We ran PBEsol on Cr2MgO4 in I41/amd and found that its orientationally averaged effective hole mass (harmonic average) is 2.155 m_0 and its maximum local spin moment is 2.702 μB. Measurements on it find an ordered moment of 1.94 μB (for Cr, neutron diffraction).
When VSnN2F2 in Pm is calculated with r2SCAN, the maximum local spin moment is 0.777 μB.
When Al2InAs2Sb in Imm2 (on the lattice of GaAl2As2Sb) is calculated with PBEsol, the avg. NN distance rNN is 2.470 Å and the mean bond length between the In site and its 4 nearest neighbours is 2.652 Å.
We ran PBE on TaZrN2 in P-6m2 (-2.25% uniaxial strain along [11-20]) (remark: without LO-TO splitting) and found that its top zone-centre optical mode is 643 cm^-1.
We ran Tersoff (force field) on SiO2 in C2/c and found that its volume per atom is 16.0 Å³ per atom. Experiment gives it a volume of 17.22 Å³/atom (diffraction).
When CoCdO3 in P4/mmm (started as P4/mbm) is calculated with PBEsol (remark: doubtful), the c lattice constant is 3.952 Å.
We ran PBEsol on NaLuS2 in R-3m (+4.5% uniaxial strain along [1-100], other dimensions held) and found that its strain energy per atom is 14.21 meV per atom and its uniaxial stress (tension positive) is 4.756 GPa.
When CoAu2Cu in C2/m (+2% biaxial strain in the (100) plane) is calculated with RPBE, the density of states N(E) averaged over approximately EF ± 0.2 eV is 0.979 states/eV per atom, the mean Fermi speed is 2.647 10⁵ m/s, the degree of spin polarisation around EF is -71.19 %, the maximum local spin moment is 1.879 μB, the strain energy per atom is 7.886 meV per atom and the direction-averaged in-plane stress σip (positive for tension) is 3.861 GPa.
When Pd2BaSb2 in P4/mmm is calculated with rev-vdW-DF2, the density of states N(E) averaged over approximately EF ± 0.2 eV is 0.512 states/eV per atom.
We ran PET-MAD-S 1.6 (machine-learned potential) on L21 InAg2La (+1.5% biaxial strain in the (110) plane) and found that its volume per atom is 23.5 Å³ per atom. In experiments on unstrained InAg2La (Fm-3m), the volume is 22.90 Å³/atom (diffraction).
When Ti2PbBaO6 in P4mm is calculated with PBEsol (remark: doubtful: it includes the strain energy of another functional's geometry), the heat of formation is -2.75 eV atom⁻¹.
We ran SCAN on SiPb in Pm-3m and found that its density of states N(E) averaged over approximately EF ± 0.2 eV is 0.569 states/eV per atom.
When Sn7Si5 in P3m1 is calculated with PBE, the a is 4.349 Å, the c lattice constant is 21.51 Å, the theoretical density is 4.578 g/cm3, the avg. NN distance rNN is 2.609 Å, the minimum first-shell distance around Si is 2.369 Å and the maximum distance from Si to its first-shell neighbors is 2.653 Å.
We ran HSE06@PBE on AlBN2 in P3m1 (-2.4% biaxial strain in the (0001) plane) and found that its calculated E_gap is 5.15 eV.
When Pb2CaBaO6 in P4/mmm is calculated with PBEsol, the heat of formation is -1.67 eV atom⁻¹.
When 4H-SiC (at 3 GPa) is calculated with PBEsol, the static k value is 10.5. Measurements on SiC (4H, P63mc) find a static permittivity of 10 (298 K, undoped).
We ran PET-MAD-S 1.6 (machine-learned potential) on BiMgNa in P4/nmm and found that its volume per atom is 28.9 Å³ per atom.
We ran PBE on CoRh in P3m1 (remark: doubtful: it includes the strain energy of another functional's geometry) and found that its heat of formation is 0.09 eV atom⁻¹.
When Si2GeO6 in C222 (+2% uniaxial strain along [100]) is calculated with PBEsol+D3, the CBM effective mass is 1.67 m_0.
When SnGe7 in R3 (+2.4% biaxial strain in the (0001) plane) is calculated with PET-MAD-S 1.6 (machine-learned potential), the volume per atom is 22.9 Å³ per atom.
We ran MACE-MPA-0 (machine-learned potential) on Zn2Mg3O5 in R-3m and found that its incompressibility is 159 GPa.
When AlBP2 in R3m is calculated with r2SCAN, the elastic stiffness c33 is 293.2 GPa, the elastic stiffness c44 is 69.10 GPa, the ν_VRH is 0.212, the empirical Vickers hardness estimate is 11.85 GPa, the longitudinal acoustic velocity (polycrystalline average) is 9.112 km s⁻¹ and the polycrystalline transverse sound velocity is 5.507 km s⁻¹.
When w-BN in P63mc (+1.5% biaxial strain in the (10-10) plane) is calculated with GFN1-xTB (tight binding), the volume per atom is 6.1 Å³ per atom. When unstrained BN (F-43m) is measured, the volume is 5.91 Å³/atom (diffraction).
We ran r2SCAN on Ga2AlN3 in P3m1 and found that its volume per atom is 11.1 Å³ per atom.
We ran PBEsol on CoReSi2 in P21 and found that its a is 4.643 Å, its unit-cell edge length b is 4.552 Å, its c lattice constant is 4.656 Å, its theoretical density is 10.17 g/cm3, its avg. NN distance rNN is 2.322 Å and its angle β between the conventional lattice vectors a and c is 90.51 degrees.
We ran vdW-DF-C09 on CoRu7 in Pmmm and found that its density of states N(E) averaged over approximately EF ± 0.2 eV is 1.219 states/eV per atom, its degree of spin polarisation around EF is -2.68 % and its maximum local spin moment is 0.684 μB.
We ran PET-OMat-S (machine-learned potential) on CoRuTaTi in P4mm and found that its volume per atom is 14.7 Å³ per atom.
When AlCu2Ni in Cmmm is calculated with PBE, the a is 5.082 Å, the unit-cell edge length b is 7.128 Å, the c lattice constant is 2.714 Å, the theoretical density is 7.189 g/cm3 and the avg. NN distance rNN is 2.541 Å.
We ran PBEsol on In2Al5P7 in I-4m2 and found that its theoretical density is 3.169 g/cm3, its avg. NN distance rNN is 2.398 Å, its a is 3.949 Å, its c lattice constant is 39.05 Å and its mean bond length between the P site and its 4 nearest neighbours is 2.419 Å.
When MnFe3 in Pmm2 (+1.6% biaxial strain in the (010) plane, other dimensions held) is calculated with PBE, the density of states N(E) averaged over approximately EF ± 0.2 eV is 1.218 states/eV per atom, the mean Fermi speed is 2.811 10⁵ m/s, the strain energy per atom is 11.07 meV per atom and the direction-averaged in-plane stress σip (positive for tension) is 10.32 GPa.
We ran HSE06@PBE on Ge8SSe7 in Cm (-0.75% uniaxial strain along [010]) and found that its calculated minimum vertical band gap is 1.464 eV.
We ran PBE+D3(BJ) on TaZrSe2Te2 in Cm and found that its theoretical density is 7.717 g/cm3, its avg. NN distance rNN is 2.693 Å, its a is 26.29 Å, its unit-cell edge length b is 3.592 Å, its c lattice constant is 6.437 Å and its angle β between the conventional lattice vectors a and c is 104.0 degrees.